According to r2SCAN+rVV10, Ti<sub>2</sub>Tl<sub>2</sub>O<sub>5</sub> (C2/m) has a bulk modulus of 77 GPa.
According to r2SCAN+rVV10, CdSHBr (P6<sub>3</sub>mc) has a bulk modulus of 26 GPa.
At the DFT-r2SCAN level, Ru<sub>2</sub>LaC<sub>2</sub> (I4/mmm) shows a bulk modulus of 151 GPa.
At the r2SCAN+rVV10 level, rock-salt SrO (Fm-3m) shows a bulk modulus of 97 GPa. As measured, it has a bulk modulus of 91 GPa (powder, high-pressure X-ray diffraction).